Computed values

| formula | space group | case | method | remark | result | measured |
|---|---|---|---|---|---|---|
| HfN3NbZr | Imm2 | - | r2SCAN | - | mean atomic volume 11 Å^3/atom | - |
| CoNi3Si8 | Pm-3m | Bi_Si, 1 in every 16 substituted | SevenNet-l3i5 (machine-learned potential) | - | ΔE_sub 2.6 eV | - |
| CdO2Zn | Cm | Mn_Zn, ε_biaxial = +3%, strain plane (10-10) in the ordered-cell basis, Mn doping level 11.1% | PBE | - | lattice constant a 5.716 Å; b 3.520 Å; unit cell dimension c 6.118 Å; average nearest-neighbor distance at the 4-coordinate dopant site 2.039 Å; relative variation of the volume per atom 0.124 % | - |
| MgZnO2 | R3m | (11-20) surface, 4.9 Å film | PBE+D3(BJ) | - | valence band maximum below the vacuum level 5.1 eV | - |
| AlO3Sc | R3c | - | rigid-ion Morse (force field) | - | elastic constant C44 95.66 GPa; polycrystalline Poisson's ratio ν (Hill average) 0.285; longitudinal sound velocity v_l (polycrystalline) 9.434 km/s; transverse elastic wave velocity in the polycrystal 5.174 km/s; θ_D from elastic constants 796.1 K | AlO3Sc (perovskite, Pnma): longitudinal speed of sound = 10.08 km/s (isotropic aggregate), transverse speed of sound = 5.72 km/s (isotropic aggregate) |
| CdI2-type Br2Mg | P-3m1 | Te_Br, doped at 1 in 18, biaxially strained by -0.5% in the (0001) plane | r2SCAN+D3(BJ) | - | computed maximum gap around the Fermi energy 3.745 eV; computed E_LUMO − E_HOMO 0.000 eV | undoped Br2Mg (P-3m1): band gap = 8.2 eV |
| B27-BTi | - | - | PBE | - | mean atomic volume 11 Å^3/atom | volume = 10.67 Å³/atom (diffraction) |
| Al2N3Y | Pmmm | - | PBE | - | mean atomic volume 11 Å^3/atom | - |
| Cd3S2Se | Cm | neutral V_Cd (site 5 of 6), 36-site supercell | r2SCAN | doubtful: the moment doesn't fit the electron count, so bands are partly filled on this k-mesh | M_tot per cell 1.009 Bohr magnetons; max. atomic spin moment m_s 0.178 Bohr magnetons | - |
| S2Te2VW | P3m1 | Br_Te (next to 3 V), 1 in every 8 substituted | WC | doubtful | DOS near E_F (about ±0.4 eV) 0.346 states/eV per atom; spin polarization near the Fermi level -23.67 % | - |
| CSTi2 MAX phase | - | - | PBEsol | - | enthalpy of formation -1.4 eV per atom | - |
| CdMgO4Zn2 | Amm2 | (010)-oriented surface, 8.0-Å-thick slab | HSEsol | - | electron affinity χ 5.1 eV | - |
| AlCd | R-3m | - | PBEsol | - | enthalpy of formation 0.1 eV per atom | - |
| AlGa3Ge4Sr4 | P-6m2 | - | SevenNet-l3i5 (machine-learned potential) | - | enthalpy of formation -0.5 eV per atom | - |
| In3GaP2As2 | Pmm2 | neutral As vacancy (next to 4 In), 32-atom cell, from the pure elements | MACE-MPA-0+D3(BJ) (machine-learned potential) | - | E_f 1.7 eV | - |
| β-F2Sn | - | (001)-oriented surface, 16.3-Å-thick slab | HSEsol | - | electron affinity χ 2.1 eV | - |